Computed values

VP4 (C2/c, No. 15), ε_biax = -1.6% in the (100) plane by DFT-r2SCAN -> volume 15.4 Å^3/atom
ZnSe, ε_[110] = +4.5%, uniaxial by DFT-r2SCAN -> volume 23.1 Å^3/atom [observed: unstrained ZnSe (F-43m): volume = 22.76 Å³/atom (diffraction)]
BaCrNiAs2 (I-4m2, No. 119), at a pressure of 12 GPa by DFT-PBEsol -> volume 17.5 Å^3/atom
AlTlBi2 (I-42d) by DFT-r2SCAN -> volume 36.4 Å^3/atom
HfZr3N4Se2 (Cm, No. 8) by PET-OMat-S (machine-learned potential) -> volume 15.4 Å^3/atom
LaZnSi (P6_3/mmc, No. 194) by DFT-HSE06 -> volume 22.6 Å^3/atom
GeN3Cl (P2_1/m, No. 11) by MACE-MPA-0 (machine-learned potential) (remark: doubtful: it relaxed to a cell whose proportions differ from the given one's by over 8%) -> volume 19.6 Å^3/atom
YZrN2 (P4/mmm, No. 123) by r2SCAN+D3(BJ) -> volume 13.1 Å^3/atom
Na3TlI4 (Cmmm, No. 65) by r2SCAN+D3(BJ) -> volume 35.5 Å^3/atom
FeCoPd2P2 (P-4m2) by DFT-r2SCAN -> volume 12.5 Å^3/atom
Ga2AlAs3 (P3m1, No. 156) by DFT (LDA) -> volume 22.2 Å^3/atom
Y2CoZnC (P4/mmm, No. 123) by PET-OMat-S (machine-learned potential) -> volume 18.0 Å^3/atom
B6P2AsSb3 (P3m1, No. 156), ε_biax = -0.8% in the (10-10) plane by PET-MAD-S 1.6 (machine-learned potential) -> volume 15.0 Å^3/atom
La2Zn2PSbO2 (P4mm, No. 99), ε_[100] = +3%, uniaxial by r2SCAN+SOC -> volume 20.0 Å^3/atom
Cu2InGaSe2Te2 (C2, No. 5) by PET-OMat-S (machine-learned potential) -> volume 26.8 Å^3/atom
NaPbIrH6 (P3m1, No. 156) by optB88-vdW -> volume 11.5 Å^3/atom
1T-SnSe2 (P-3m1) by rVV10 -> volume 27.2 Å^3/atom [observed: volume = 25.64 Å³/atom (diffraction)]
ScIrGa2 (Cmcm, No. 63), at a pressure of 6 GPa by HISS -> volume 15.9 Å^3/atom
SnGe5 (P3m1, No. 156), at a pressure of 4.5 GPa by SevenNet-l3i5 (machine-learned potential) -> volume 23.9 Å^3/atom
Y2ScNiCu2Al3 (Amm2, No. 38) by r2SCAN+rVV10 -> volume 17.8 Å^3/atom
RhTaO4 (Cmmm) by DFT-HSE06 -> volume 11.1 Å^3/atom
MgSe2 (Pnnm, No. 58) by DFT (LDA) -> volume 22.1 Å^3/atom
CoSi2 (I4/mcm, No. 140) by DFT-HSE06 -> volume 11.7 Å^3/atom [observed: CoSi2 (Fm-3m): volume = 12.87 Å³/atom (diffraction)]
LaZnHfAs3 (P2_1/m, No. 11) by DFT-r2SCAN -> volume 23.0 Å^3/atom
Ga4NPSbAs (I-4, No. 82) by DFT (LDA) -> volume 19.1 Å^3/atom
WC-type ZrS (P-6m2, No. 187) by DFT-PBEsol -> volume 17.3 Å^3/atom [observed: ZrS (P4/nmm): volume = 19.88 Å³/atom (diffraction)]
AuAsTe4 (C2/m), at 3 GPa by PET-OMat-S (machine-learned potential) -> volume 26.1 Å^3/atom
PbCd3Se4 (I-42m, No. 121) by DFT-r2SCAN -> volume 31.4 Å^3/atom
W2RuNi (Pmm2, No. 25) by r2SCAN-L -> volume 14.2 Å^3/atom
AgGa4AlSe8 (P-42m) by DFT-PBEsol -> volume 24.2 Å^3/atom
CsCaP (P4/nmm) by DFT-PBEsol -> volume 33.4 Å^3/atom
MgSiO3 perovskite by PBEsol+D3(BJ) -> volume 8.0 Å^3/atom [observed: volume = 8.13 Å³/atom (diffraction)]